First-principles data

half-Heusler TiPtSn
functional: PBEsol
calculated minimum direct band gap: 1.527 eV

MgHgS$_2$ in P$\bar{4}$m2, #115
functional: GW (G₀W₀@PBE)
calculated energy band gap: 2.0 eV

CdHgS$_2$ in P3m1, #156
functional: r2SCAN+D3(BJ)
calculated minimum direct band gap: 0.586 eV

magnesium monoxide in Fm$\bar{3}$m, #225, (110) biaxial strain, ε = -1%
functional: PBEsol
strain energy E$_s$: 2.321 meV/atom
average in-plane stress (tensile positive): -3.994 GPa

Li$_3$Au in Fm$\bar{3}$m, #225, -1.5% axial strain in the [001] direction
functional: PBEsol
remark: doubtful: the differences between the cells may be largely numerical noise or rounding
orientationally averaged ρλ figure of merit: 12.07 10⁻¹⁶ Ω m²
ρ$_{0λ}$ within the basal plane: 12.03 10⁻¹⁶ Ω m²
ρ$_0$ × λ (∥ c): 12.16 10⁻¹⁶ Ω m²

HfMoCN in P3m1
functional: PBEsol
min. optical phonon freq. at Γ (imag. as negative): 143.3 cm-1
phonon contribution to the basal-plane electrical resistivity at 300 K: 27.45 μΩ·cm
phonon-limited resistivity along the c axis at 300 K: 264.6 μΩ·cm
electron-phonon coupling strength λ: 0.426
electronic mean free path ℓ at 300 K: 4.573 nm

antifluorite dilithium sulfide in Fm$\bar{3}$m, #225, at 10 GPa
functional: PBEsol
K$_0$: 78 GPa
experiment: Li2S (Fm-3m) at ambient pressure: bulk modulus 41 GPa

ferroelectric sodium nitrite, (010) biaxial strain, ε = +0.5%
functional: PBEsol
strain energy E$_s$: -0.052 meV/atom
average in-plane stress (tensile positive): 0.250 GPa